Computed values

Formula	Space group	Case	Method	Remark	Result	observed
SrAl2HfO6	Imm2	-	MACE-MPA-0 (machine-learned potential)	without LO-TO splitting	top zone-centre optical mode 763 1/cm	-
tetragonal CdZnO2	P-4m2	uniaxial strain ε = +0.75% along [100]	PBE	-	strain-induced change in total energy 0.175 meV atom⁻¹	-
trigonal Li2FeP2S6	P312	+1.5% biaxial strain parallel to (0001)	PBEsol	-	V/N 18.4 Å^3/atom	-
orthorhombic CrCoBr4	Cmmm	-	SevenNet-l3i5 (machine-learned potential)	-	V/N 25.1 Å^3/atom	-
monoclinic WMo7N8	P2/m	+1% equibiaxial strain in (100), other strain components zero	SevenNet-0 (machine-learned potential)	-	strain-induced change in total energy 5.194 meV atom⁻¹; mean in-plane normal stress in the tension-positive convention 7.990 GPa	-
4H-SiC	P63mc	started as P63mc (form 1)	GW (G0W0 from PBE)	-	calculated bandgap 3.07 eV	band gap 3.26 eV (4H polytype)
tetragonal KCoF3 (potassium trifluorocobaltate(II))	P4/mmm	-	PBEsol	-	electronic density of states near the Fermi level (within about 0.4 eV) 0.692 states/eV per atom; largest on-site spin moment 2.633 μB	ordered moment 3.33 μB (powder, for Co, neutron diffraction)
Zr3GeO8	Pmm2	-	PBEsol	-	conduction-band effective mass 0.49 mₑ	-